rhombohedral Co8TaTi3 (R3m, #160) by SevenNet-l3i5 (machine-learned potential) → c44 59.71 GPa, Poisson's ratio (Hill) 0.342, v_L (polycrystal) 5.574 km s⁻¹, v_t (polycrystal) 2.732 km s⁻¹, θ_D from the mean sound velocity 395.4 K
Ga3AlAsSb3 (P3m1) by MACE-MPA-0 (machine-learned potential) → c44 23.43 GPa, Poisson's ratio (Hill) 0.282, calculated Vickers hardness (empirical relation) 4.029 GPa, v_L (polycrystal) 4.215 km s⁻¹, v_t (polycrystal) 2.322 km s⁻¹, θ_D from the mean sound velocity 252.6 K
trigonal Cd2AsBr (P3m1, #156) by SevenNet-0 (machine-learned potential) → c44 1.88 GPa
hexagonal Mn2V (P6_3/mmc, #194) by SevenNet-l3i5 (machine-learned potential) → c44 70.64 GPa, Poisson's ratio (Hill) 0.350, v_L (polycrystal) 6.763 km s⁻¹, v_t (polycrystal) 3.245 km s⁻¹, θ_D from the mean sound velocity 479.8 K
wurtzite indium mononitride (P6_3mc, #186) by DFT-PBEsol → c44 47.53 GPa, Poisson's ratio (Hill) 0.325, calculated Vickers hardness (empirical relation) 8.105 GPa, v_L (polycrystal) 5.472 km s⁻¹, v_t (polycrystal) 2.789 km s⁻¹, θ_D from the mean sound velocity 373.1 K [expt.: Vickers hardness 11.2 GPa, Debye temperature 674 K (300 K); InN (P63mc): C44 55 GPa (film, grazing-incidence inelastic x-ray scattering)]
tetragonal NdSH (P4/nmm, #129) by SevenNet-0 (machine-learned potential) → c44 46.96 GPa, Poisson's ratio (Hill) 0.299, v_L (polycrystal) 5.082 km s⁻¹, v_t (polycrystal) 2.723 km s⁻¹, θ_D from the mean sound velocity 349.6 K
trigonal ZnCdSe2 (P3m1, #156) by Stillinger-Weber (force field) → c44 24.51 GPa, Poisson's ratio (Hill) 0.286, v_L (polycrystal) 4.250 km s⁻¹, v_t (polycrystal) 2.328 km s⁻¹, θ_D from the mean sound velocity 263.9 K
trigonal CrRuN2 (P3m1, #156) by PET-OMat-S (machine-learned potential) → c44 30.07 GPa, Poisson's ratio (Hill) 0.424, v_L (polycrystal) 6.100 km s⁻¹, v_t (polycrystal) 2.216 km s⁻¹, θ_D from the mean sound velocity 336.4 K
CuAu-ordered CuInS2 (P-4m2), at 2 GPa by DFT-PBEsol → c44 34.54 GPa, Poisson's ratio (Hill) 0.364, v_L (polycrystal) 4.909 km s⁻¹, v_t (polycrystal) 2.268 km s⁻¹, θ_D from the mean sound velocity 278.9 K [expt.: CuInS2 (roquesite, I-42d) at ambient pressure: Debye temperature 273 K (extrapolated to 0 K)]
rhombohedral GaIn2AlS6 (R3, #146) by MACE-MPA-0 (machine-learned potential) → c44 11.47 GPa, Poisson's ratio (Hill) 0.390, v_L (polycrystal) 4.710 km s⁻¹, v_t (polycrystal) 1.998 km s⁻¹, θ_D from the mean sound velocity 246.4 K
tetragonal Ga3PAs2 (I-4m2, #119) by PET-OMat-S (machine-learned potential) → c44 50.99 GPa, Poisson's ratio (Hill) 0.238, calculated Vickers hardness (empirical relation) 6.113 GPa, v_L (polycrystal) 4.990 km s⁻¹, v_t (polycrystal) 2.924 km s⁻¹, θ_D from the mean sound velocity 340.4 K
hexagonal PdVSi (P-62m, #189) by PET-OMat-S (machine-learned potential) (remark: not the ground state) → c44 103.2 GPa, Poisson's ratio (Hill) 0.307, v_L (polycrystal) 5.896 km s⁻¹, v_t (polycrystal) 3.112 km s⁻¹, θ_D from the mean sound velocity 426.6 K
Ga3As2Sb (P3m1), on the lattice of In3As2Sb by PET-OMAD-S (machine-learned potential) → c44 23.42 GPa, Poisson's ratio (Hill) 0.035, v_L (polycrystal) 3.438 km s⁻¹, v_t (polycrystal) 2.387 km s⁻¹, θ_D from the mean sound velocity 247.8 K
HfNiSi (F-43m) by DFT-PBE → c44 88.56 GPa, Poisson's ratio (Hill) 0.262, v_L (polycrystal) 5.457 km s⁻¹, v_t (polycrystal) 3.100 km s⁻¹, θ_D from the mean sound velocity 406.2 K
hexagonal-diamond germanium (P6_3/mmc, #194) by CHGNet 0.3.0 (machine-learned potential) → c44 6.47 GPa, Poisson's ratio (Hill) 0.473, calculated Vickers hardness (empirical relation) 0.420 GPa, v_L (polycrystal) 3.264 km s⁻¹, v_t (polycrystal) 0.742 km s⁻¹, θ_D from the mean sound velocity 87.68 K [expt.: Ge (Fd-3m): longitudinal speed of sound 5400 m/s (low frequency), transverse speed of sound 3.1 km/s (293 K), Debye temperature 374 K; Ge (diamond, Fd-3m): Poisson's ratio 0.27 (300 K), Knoop hardness 800 kgf/mm² (298 K)]
rhombohedral Hg5S3Se2 (R3m, #160) by PET-MAD-S 1.6 (machine-learned potential) → c44 11.26 GPa
hexagonal BiAuBa (P6_3/mmc, #194), fixed BaAgBi cell by DFT-PBEsol → c44 21.92 GPa, Poisson's ratio (Hill) 0.263, v_L (polycrystal) 2.806 km s⁻¹, v_t (polycrystal) 1.592 km s⁻¹, θ_D from the mean sound velocity 166.2 K
trigonal NbTaN2 (P3m1, #156) by MACE-MPA-0 (machine-learned potential) → c44 42.02 GPa, Poisson's ratio (Hill) 0.411, v_L (polycrystal) 5.375 km s⁻¹, v_t (polycrystal) 2.088 km s⁻¹, θ_D from the mean sound velocity 301.6 K
Au (Fm-3m) by DFT (LDA) → c44 65.79 GPa, Poisson's ratio (Hill) 0.408, v_L (polycrystal) 3.699 km s⁻¹, v_t (polycrystal) 1.459 km s⁻¹, θ_D from the mean sound velocity 192.8 K [expt.: C44 42 GPa (fcc, 298 K), Poisson's ratio 0.42, longitudinal speed of sound 3.24 km/s (polycrystal, 295 K), transverse speed of sound 1200 m/s, or 1.2 km/s (293 K, hard-drawn), Debye temperature 165 K (fcc, 0 K, calorimetric)]
tetragonal iron digermanide (P4/mmm, #123) by MACE-MPA-0 (machine-learned potential) → c44 63.81 GPa, Poisson's ratio (Hill) 0.300, v_L (polycrystal) 5.385 km s⁻¹, v_t (polycrystal) 2.878 km s⁻¹, θ_D from the mean sound velocity 392.7 K
Al2Ni (Fm-3m) by optB86b-vdW → c44 51.85 GPa, Poisson's ratio (Hill) 0.300, v_L (polycrystal) 6.712 km s⁻¹, v_t (polycrystal) 3.589 km s⁻¹, θ_D from the mean sound velocity 483.0 K
tetragonal CrWO6 (P4/mmm, #123) by MACE-MPA-0 (machine-learned potential) → c44 48.20 GPa
tetragonal ZrHfGe2 (P4/mmm, #123) by SevenNet-0 (machine-learned potential) → c44 12.34 GPa, Poisson's ratio (Hill) 0.367, v_L (polycrystal) 4.183 km s⁻¹, v_t (polycrystal) 1.917 km s⁻¹, θ_D from the mean sound velocity 235.2 K
rhombohedral InBPAs (R3m, #160) by DFT (LDA) → c44 45.74 GPa
SnSi4C5 (R3m) by PET-MAD-S 1.6 (machine-learned potential) → c44 122.7 GPa
Cu (Fm-3m) by DFT-PBEsol → c44 94.20 GPa, Poisson's ratio (Hill) 0.342, v_L (polycrystal) 5.188 km s⁻¹, v_t (polycrystal) 2.542 km s⁻¹, θ_D from the mean sound velocity 378.0 K [expt.: C44 75.5 GPa, Poisson's ratio 0.34 (polycrystal, 295 K), longitudinal speed of sound 4.6 km/s (293 K), transverse speed of sound 2325 m/s (fcc), Debye temperature 315 K (3-layer polytype, calorimetric, fitted where Cm = half of 3R)]
body-centered cubic vanadium metal by DFT-PBE → c44 22.87 GPa, Poisson's ratio (Hill) 0.410, v_L (polycrystal) 6.045 km s⁻¹, v_t (polycrystal) 2.359 km s⁻¹, θ_D from the mean sound velocity 334.7 K [expt.: C44 42.6 GPa (single crystal), Poisson's ratio 0.36 (commercial-purity metal), longitudinal speed of sound 6.02 km/s, transverse speed of sound 2.785 km/s (polycrystal, ultrasonic), Debye temperature 399 K (calorimetric, limit T to 0 K)]
α-Mg3Bi2 (P-3m1) by SevenNet-0 (machine-learned potential) → c44 13.75 GPa, Poisson's ratio (Hill) 0.349, v_L (polycrystal) 2.719 km s⁻¹, v_t (polycrystal) 1.311 km s⁻¹, θ_D from the mean sound velocity 142.6 K [expt.: longitudinal speed of sound 3.12 km/s (polycrystal, resonant ultrasound spectroscopy), transverse speed of sound 1.52 km/s, Debye temperature 175 K (single crystal, calorimetric, T^3 term of low-temperature heat capacity)]
trigonal ZnCdS2 (P3m1, #156), fixed CdZnSe2 cell by Stillinger-Weber (force field) → c44 32.22 GPa
hexagonal Al5Nb (P6_322, #182) by PET-OMat-S (machine-learned potential) → c44 94.76 GPa, Poisson's ratio (Hill) 0.201, v_L (polycrystal) 7.357 km s⁻¹, v_t (polycrystal) 4.500 km s⁻¹, θ_D from the mean sound velocity 583.4 K
hexagonal hafnium(IV) carbide (P6_3mc, #186) by PET-MAD-S 1.6 (machine-learned potential) (remark: doubtful: the cell is unstable against strain in DFT) → c44 106.2 GPa
InGaAlAs3 (P3m1) by GFN1-xTB (tight binding) → c44 13.86 GPa, Poisson's ratio (Hill) 0.361, calculated Vickers hardness (empirical relation) 2.779 GPa, v_L (polycrystal) 4.090 km s⁻¹, v_t (polycrystal) 1.906 km s⁻¹, θ_D from the mean sound velocity 222.0 K